Compound, Space group, Case, Functional, Remark, Result, measured
AlInPd2, -, "(110) slab, thickness ≈ 9 Å, Zn substituted for the outermost Al", r2SCAN meta-GGA, -, workfunction 4.62 eV, -
Al3BAsP3, Cm, -, r2SCAN meta-GGA, -, v_L (polycrystal) 7.885 km s⁻¹; transverse acoustic velocity v_T in polycrystalline form 4.614 km s⁻¹; θ_D from the mean sound velocity 573.9 K, -
titanium monosulfide, P-6m2, -, PBEsol+DMFT, -, largest long-lived d-shell local moment in the paramagnetic state 0.071 μ_B; highest instantaneous on-site magnetic moment of the d electrons 1.587 μ_B, -
N3Ti2Zr, P-3m1, -, GAM, -, "near-Fermi-level density of states (DOS, window half-width ≈ 0.4 eV) 0.411 states/eV per atom", -
CdGa2MgPt4, Cmmm, -, r2SCAN meta-GGA, doubtful: the cell and its end members may not have kept one structure, ΔE_mix vs. I4/mmm MgPt2Ga and I4/mmm CdPt2Ga 4.850 meV per atom, -
SrCa5Ag6, P2/m, "neutral Ca vacancy (site 2 of 3), 24-atom cell, from the pure elements", DFT (PBEsol), -, ΔE_f 0.90 eV, -
NSnZr3(100) surface, Cmcm, 5.1 Å thick, DFT-LDA, -, workfunction 3.36 eV, -
AgBi2S3F, P21/m, "(010) surface, 7.9 Å film", r²SCAN+D4, -, E_vac − E_CBM 3.99 eV, -
Ag3ZnIn8, Pm-3m, "(111) surface, 11.3 Å film", r2SCAN meta-GGA, -, mean nearest-neighbour (NN) spacing 2.829 Å; z_max − z_min of the slab's atomic positions 9.530 Å; minimum nearest-neighbour distance 2.814 Å, -
CCo2Cr2, C2/m, -, PBEsol+DMFT, -, largest long-lived d-shell local moment in the paramagnetic state 0.574 μ_B; highest instantaneous on-site magnetic moment of the d electrons 1.915 μ_B; quasiparticle mass renormalization 1.724, -
Ag3AuSe2, R32, -, r2SCAN meta-GGA, doubtful: it includes the strain energy of another functional's geometry, enthalpy of formation -0.10 eV per atom, "Ag3AuSe2 (I4132): formation enthalpy = -77 kJ/mol, or -0.133 eV per atom (at 298 K, by galvanic cell measurements)"
Mg2Pd8Pt3, P-1, "neutral missing magnesium atom (v_Mg), periodic cell with 26 atoms", r2SCAN meta-GGA, -, "near-Fermi-level density of states (DOS, window half-width ≈ 0.4 eV) 1.138 states/eV per atom", -
Ga2MgRh4Zn, P4/mmm, "cobalt-on-zinc substitution (Co_Zn), 1 out of 4", r2SCAN meta-GGA, -, "near-Fermi-level density of states (DOS, window half-width ≈ 0.4 eV) 0.329 states/eV per atom; near-E_F spin polarization -9.56 %; total spin magnetic moment of the cell 2.912 μ_B; largest on-site spin moment 2.284 μ_B", -
Hf2Zr3N5, I4/mmm, -, DFT (PBEsol), -, average volume per atom 11.6 Å^3/atom, -
CoPt2Cu, R-3m, "(11-20) surface, 13.4 Å film", r2SCAN meta-GGA, -, mean nearest-neighbour (NN) spacing 2.579 Å; z_max − z_min of the slab's atomic positions 12.07 Å; minimum nearest-neighbour distance 2.443 Å, -
As3Ga8P5, R3m, "neutral missing phosphorus atom (v_P) (site 4 of 5), 48-atom simulation cell, with respect to the elemental phases", PET-MAD-S 1.6 (machine-learned potential), -, ΔE_f 3.68 eV, -